Simulation summary

Calculations on indium(II) telluride-II ((111) plane strained biaxially by -2%) with CHGNet 0.3.0 (machine-learned potential) yield a cell volume per atom of 31 Å3/atom. In the lab, unstrained InTe (Fm-3m) shows a volume of 29.22 Å³/atom (diffraction).
Calculations on NaTaN2 (R-3m) with PBEsol yield an elastic modulus C33 of 202.8 GPa, an elastic modulus C44 of 54.42 GPa, a Poisson's ratio (Voigt–Reuss–Hill average) of 0.214, a polycrystalline longitudinal sound velocity of 5.855 km s⁻¹, a polycrystalline transverse sound velocity of 3.533 km s⁻¹ and a Debye temperature ΘD from the average sound velocity of 510.6 K.